With DFT-PBE, we obtain for Sr₂HfTiO₆ (I4/m, tetragonal) (+2.25% biaxial strain in the (001) plane, other dimensions held) a strain energy E_s of 13.11 meV atom⁻¹ and an average in-plane stress (σ_xx + σ_yy)/2 (tensile > 0) of 7.178 GPa.

With PBE+rVV10L, we obtain for Zn₆S₅Se (P3m1, trigonal) a hole effective mass (harmonic mean over directions) of 0.413 m_e.

With PET-OMAD-S (machine-learned potential), we obtain for A15 Mo₃Al (Pm3̄n, cubic) (+2.4% biaxial strain in the (001) plane) an atomic volume of 15.4 Å3/atom.

Calculations on W₂Mo (Fmmm, orthorhombic) (+1.5% uniaxial strain along [100]) with EAM (force field) yield an atomic volume of 15.9 Å3/atom.

With PBE0@PBE, we obtain for Mg₂SiGeO₆ (R3, rhombohedral) a calculated E_g (direct) of 7.726 eV.

Calculations on α-GeTe (R3m, rhombohedral) (+3% biaxial strain in the (0001) plane) with MACE-MPA-0 (machine-learned potential) yield a lowest optical-branch frequency at the BZ center (negative for an imaginary mode) of 84.55 cm-1.

Calculations on MgHg₄S₅ (I4̄, tetragonal) (+1.5% uniaxial strain along [110]) with DFT (r2SCAN) yield an atomic volume of 25.4 Å3/atom.

Calculations on AgBiCrMoO₈ (I4̄, tetragonal) (-1% biaxial strain in the (110) plane) with DFT-PBE yield a lattice parameter c of 11.70 Å, a ρ_calc of 6.118 g/cm³, an average nearest-neighbour interatomic distance of 1.842 Å, a minimum distance from Ag to its nearest neighbors of 2.511 Å, a distance from Ag to its farthest first-shell neighbor of 2.626 Å and a strain along the (110) plane normal of 1.548 %.

Calculations on Zn₃SSeTe (P3m1, trigonal) (-1.5% biaxial strain in the (0001) plane) with GW (G₀W₀@PBE) yield a calculated band gap of 0.78 eV.

With PBE+D3(BJ), we obtain for SbNbF₈ (Cmmm, orthorhombic) a ΔH_f of -2.66 eV/atom.

With DFT-PBEsol, we obtain for GaAlAsSb (P3m1, trigonal) an atomic volume of 26.0 Å3/atom.

Calculations on ScAlO₃ (R3c, rhombohedral) with rigid-ion Morse (force field) yield an atomic volume of 10.0 Å3/atom. As measured, ScAlO3 (Pnma) has a volume of 9.30 Å³/atom (293 K, diffraction).

With RPBE, we obtain for InGa₂AlO₆ (Cm, monoclinic) an average electron effective mass of 0.26 m_e.

With MACE-MPA-0 (machine-learned potential), we obtain for Cs₂LuAgI₆ (Fm3̄m, cubic) (+2.25% shear strain between [110] and [001]) a strain energy E_s of 0.463 meV atom⁻¹ and a τ_shear of 0.149 GPa.

With DFT-PBEsol, we obtain for LaSO (Cmce, orthorhombic) a distance from La to its farthest first-shell neighbor of 2.402 Å.

With DFT (r2SCAN), we obtain for chalcopyrite MgSiN2 (I-42d) (-1.6% uniaxial strain along [001]) a strain energy E_s of 0.739 meV atom⁻¹ and a σ_uniaxial (tensile > 0) of -1.362 GPa.